Computed values

optB86b-vdW run on iridarsenite (IrAs₂) finished: volume = 17.8 Å³ per atom [expt.: volume = 17.34 Å³/atom (diffraction)]
SCAN run on natrotantite (Na₂Ta₄O₁₁) finished: volume = 11.9 Å³ per atom [expt.: volume = 11.99 Å³/atom (diffraction)]
HSE06 hybrid DFT run on rock salt MgO finished: volume = 9.3 Å³ per atom [expt.: volume = 9.44 Å³/atom (diffraction)]
optB88-vdW run on Ni₂TaAl in Fm3̄m finished: volume = 13.3 Å³ per atom
BLYP run on chalcostibite CuSbS₂ finished: volume = 24.1 Å³ per atom [expt.: volume = 20.70 Å³/atom (diffraction)]
r2SCAN meta-GGA run on Cs2HgSn3Se8 in P212121 finished: volume = 35.4 Å³ per atom [expt.: volume = 33.20 Å³/atom (293 K, diffraction)]
HSE06 hybrid DFT run on Bi₄Ge₃O₁₂ in I4̄3d finished: volume = 15.7 Å³ per atom [expt.: volume = 15.34 Å³/atom (diffraction)]
r2SCAN+D3 run on spinel-type K₂Cd(CN)₄ finished: volume = 23.8 Å³ per atom [expt.: volume = 24.06 Å³/atom (diffraction)]